ZrAl2PbO6 (#44)
functional: PBEsol
atomic volume: 10.5 Å³/atom

Bi2O2Se (#139), (001) biaxial strain, ε = -1.6%
functional: PBEsol
lowest optical-branch frequency at the BZ center (negative for an imaginary mode): 63.73 cm-1

TaMoC2 (P4/mmm)
functional: r²SCAN
bulk elastic modulus: 341 GPa

In2S3 (R-3m)
functional: PBE+D3(BJ)
remark: without LO-TO splitting
top zone-centre optical mode: 288 cm-1
experimental value: In2S3 (tetragonal defect spinel, I41/amd): highest zone-centre phonon = 367 cm⁻¹ (Raman scattering)

Ca2Ge (#225), (001) biaxial strain, ε = +1.5%
functional: PBE
atomic volume: 32.0 Å³/atom
experimental value: unstrained Ca2Ge (P63mc): volume = 31.39 Å³/atom (diffraction)

CaSrTi2O6 (Pmm2), +1.5% uniaxial strain along [100]
functional: PBE
a-axis length: 3.940 angstrom
lattice parameter b: 7.747 angstrom
unit-cell parameter c: 4.027 angstrom
crystal density: 4.315 g/cm^3
mean nearest-neighbour distance: 2.023 angstrom
shortest Ca–neighbor distance in the first coordination shell: 2.442 angstrom

ordered InP0.5Sb0.5 (#156), +1% uniaxial strain parallel to [0001]
functional: LDA
E_strained − E_unstrained: 0.878 meV per atom
stress along the uniaxial loading direction (positive for tension): 0.965 GPa

SrPbAsBr (Pmm2), on the lattice of SrPbAsI
functional: HSE06@PBE
calculated lowest direct bandgap: 1.606 eV

SrLiN (#131)
functional: PBE
atomic volume: 18.3 Å³/atom

Cu2CoTi (#99)
functional: r²SCAN
DOS at the Fermi level: 0.448 states/eV per atom
mean magnitude of the group velocity on the Fermi surface: 3.474 10⁵ m/s

TaZrSe4 (P2/m)
functional: r²SCAN+D3(BJ)
mean bond length between the Zr site and its 6 nearest neighbours: 2.675 angstrom

NiCoMo2Si2 (#166)
functional: MACE-MPA-0 (machine-learned potential)
remark: doubtful: it relaxed to a cell whose proportions differ from the given one's by over 8%
atomic volume: 14.3 Å³/atom

face-centered cubic Rh, at 5 GPa
functional: GFN1-xTB (tight binding)
atomic volume: 13.9 Å³/atom
experimental value: Rh (Fm-3m) at ambient pressure: volume = 13.75 Å³/atom (diffraction)

Ta2O5 (#55), strained +3.38% in shear between [010] and [100]
functional: PBEsol
calculated band gap: 2.91 eV
experimental value: unstrained Ta2O5 (phase not stated): band gap = 4.0 eV (approximate)

GeHfO3 (#221)
functional: PBEsol
arithmetic mean of the Voigt and Reuss shear moduli: 77.99 GPa
E_VRH: 204.8 GPa
C11: 381.1 GPa
C12: 82.77 GPa
C44: 48.96 GPa

Sr2ZnS3 (Pnma), -2.4% biaxial strain in the (001) plane
functional: PBE
atomic volume: 23.4 Å³/atom

In2GeSiO7 (Cm), +3.6% biaxial strain in the (001) plane
functional: PBEsol
longest In–neighbour distance in the first coordination sphere: 2.313 angstrom
out-of-plane strain normal to (001): -3.820 %

ordered Ga0.8Al0.2N (#119), (100) biaxial strain, ε = +0.75%
functional: PBE
harmonic mean of the directional hole effective masses: 0.402 m0
E_strained − E_unstrained: 1.491 meV per atom
mean in-plane normal stress in the tension-positive convention: 2.872 GPa

Hg3Cd3Mg2O8 (#6)
functional: SevenNet-l3i5 (machine-learned potential)
remark: without LO-TO splitting
top zone-centre optical mode: 505 cm-1

Ga2TeS (R-3m), +0.5% biaxial strain in the (10-10) plane
functional: r²SCAN
electronic density of states near the Fermi level (within about 0.2 eV): 0.428 states/eV per atom
mean magnitude of the group velocity on the Fermi surface: 8.333 10⁵ m/s
E_strained − E_unstrained: 0.352 meV per atom
mean in-plane normal stress in the tension-positive convention: 0.473 GPa

NaLiSO (P3m1)
functional: r²SCAN
electron effective mass: 0.60 m0

Pb2HfTiO6 (P4mm)
functional: HSE06
calculated band gap: 3.76 eV

tetragonal TiH2, (001) biaxial strain, ε = -0.8%
functional: PBEsol
lowest optical-branch frequency at the BZ center (negative for an imaginary mode): 1153 cm-1

ZnCoO3 (#148), +1% uniaxial strain parallel to [0001]
functional: PBEsol
avg. transverse strain εT: -0.256 %